selenium (Se) (Pmma) ((010) biaxial strain, ε = -0.75%) was studied in PBEsol, where its theoretical E_gap equals 0.00 eV. In the lab, unstrained Se (hexagonal, P3121) shows a band gap of 1.75 eV (approximate value, optical).
Within r2SCAN, Li2PdCrO4 (lithium palladium chromium oxide) (C2/m) is found to have a net magnetic moment μ of 0.00 Bohr magnetons per atom.
Within rSCAN, an ultrathin sheet of MoSeTe (biaxial strain ε_∥ = +1.5%) (remark: doubtful) is found to have a CBM depth below vacuum of 5.01 eV.
Within PBEsol, HfN (F-43m) is found to have a density ρ of 11.14 g/cm3, a mean nearest-neighbour distance of 2.105 Å, a unit-cell edge length a of 4.860 Å and a shortest Hf–X distance (X any atom) of 2.105 Å. Experimentally, HfN (cubic, Fm-3m) has a density of 13.9 g/cm³.
Within PBE+D3(BJ), NbWS2Se2 (P-6m2) is found to have an electronic density of states near the Fermi level (within about 0.2 eV) of 0.471 states/eV per atom.
Al2InN3 (P-3m1) was studied in LDA, where its electron effective mass equals 0.41 mₑ.
niobium oxide arsenate (NbAsO5) (P4/nmm) (+1% strain applied along the [110] axis) was studied in PBE (remark: doubtful), where its m_h* (harmonic average over directions) equals 2.101 mₑ.
SnSiO4 (P21/c) (at a pressure of 2 GPa) was studied in PBEsol (remark: without LO-TO splitting), where its ω_max(Γ) equals 830 cm^-1.
Within PBE, Sc9Ni5Ge8 (scandium nickel germanide) (Immm) is found to have a unit-cell edge length a of 3.942 Å, a lattice parameter b of 9.067 Å and a unit-cell parameter c of 21.10 Å.
Within PET-OMAD-S (machine-learned potential), HfZr3O8 (hafnium zirconium oxide) (Amm2) (+1% strain applied along the [100] axis) is found to have a V/N of 11.1 Å³ per atom.
Sn2SeTe (C2/m) was studied in PET-OMat-S (machine-learned potential) (remark: doubtful: it includes the strain energy of another functional's geometry), where its ΔH_f equals -0.34 eV atom⁻¹.
Within PET-MAD-S 1.6 (machine-learned potential), TiO2-II (Pbcn) (-1.5% biaxial strain in the (010) plane) is found to have a V/N of 10.1 Å³ per atom. In experiments on unstrained TiO2 (P42/mnm), the volume is 10.39 Å³/atom (diffraction).
Within LDA, TaNiGe2Si2 (F222) is found to have an electronic density of states near the Fermi level (within about 0.2 eV) of 0.594 states/eV per atom.
GaAlO3 (R-3) (at 4 GPa) was studied in r2SCAN, where its theoretical E_gap equals 4.69 eV. Experimentally, GaAlO3 (alloy, R-3c) has a band gap of 6.45 eV (film, XPS energy-loss onset).
Within PBE, TiSiC2 (P63mc) is found to have a unit-cell edge length a of 3.192 Å, a unit-cell parameter c of 10.72 Å, a density ρ of 3.510 g/cm3, a mean nearest-neighbour distance of 1.940 Å, a minimum first-shell distance around Ti of 2.005 Å and a first-shell Ti bond distance (max.) of 2.084 Å.
SnMo3SeTe7 (P3m1) was studied in LDA (remark: doubtful: it includes the strain energy of another functional's geometry), where its ΔH_f equals -0.19 eV atom⁻¹.